First-principles data

## Ti$_{3}$Pd$_{2}$PtIn$_{3}$ in P$\bar{6}$2m, +1.2% [0001] uniaxial strain
DFT-HSE06 results
magnetization M: 0.29 μB/atom

## Pd4Cu3Sn2 in C2/m, +1% biaxial strain in the (100) plane
r2SCAN+D3(BJ)-ATM results
calculated bandgap: 0.00 eV

## NiCo$_{2}$Sn$_{2}$ in Pmma
PET-OMat-S (machine-learned potential) results
remark: without LO-TO splitting
ω$_{max}$(Γ): 272 1/cm

## L12 SnNi3 in Pm-3m
DFT-PBEsol results
unit-cell parameter a: 3.678 angstrom
ρ$_{calc}$: 9.842 g/cm^3
mean nearest-neighbour distance: 2.600 angstrom
experiment: a = 3.734 Å (single crystal, single-crystal X-ray diffraction)

## BAl$_{3}$SbAs$_{3}$ in P3m1
DFT-r2SCAN results
formation energy per atom: -0.15 eV atom⁻¹

## Ba$_{2}$ZrTiN$_{4}$ in P4mm
PET-MAD-S 1.6 (machine-learned potential) results
stiffness matrix element C44: 48.80 GPa
Voigt-Reuss-Hill Poisson ratio ν$_{VRH}$: 0.294
longitudinal sound speed in the polycrystalline material: 5.477 km/s
transverse elastic wave velocity in the polycrystal: 2.960 km/s
Θ$_{D}$ (elastic): 381.6 K

## SrMnP2 in I4/mmm, at 1.5 GPa
DFT-PBEsol results
DOS near E$_{F}$ (about ±0.2 eV): 0.933 states/eV per atom
highest spin magnetic moment among all atomic sites: 1.810 Bohr magnetons

## CuIn3 in Pm-3m
DFT-r2SCAN results
DOS near E$_{F}$ (about ±0.2 eV): 0.440 states/eV per atom
mean Fermi velocity ⟨v$_{F}$⟩: 12.73 10⁵ m/s
total-energy difference E − E_P3m1: 78.41 meV/atom

## NiAs-type beryllium selenide, pressurized to 4 GPa
evGW0@r2SCAN results
calculated lowest direct band-gap energy E$_{dir}$: 3.584 eV
experiment: BeSe (zincblende, F-43m) at ambient pressure: smallest direct gap = 5.5 eV (direct gap at zone centre)

## KTlBr$_{2}$ in R$\bar{3}$m
RPA@r2SCAN results
formation energy per atom: -1.55 eV atom⁻¹

## ScIrCoGe in F$\bar{4}$3m, same cell size and shape as ScIrCoSn
DFT-r2SCAN results
stiffness matrix element C12: 76.93 GPa
stiffness matrix element C44: 38.79 GPa
highest spin magnetic moment among all atomic sites: 1.479 Bohr magnetons
Voigt-Reuss-Hill Poisson ratio ν$_{VRH}$: 0.337
longitudinal sound speed in the polycrystalline material: 3.917 km/s
transverse elastic wave velocity in the polycrystal: 1.942 km/s

## Ni$_{3}$AuIn$_{2}$ in P6/mmm
r2SCAN+rVV10 results
remark: doubtful: it includes the strain energy of another functional's geometry
formation energy per atom: -0.04 eV atom⁻¹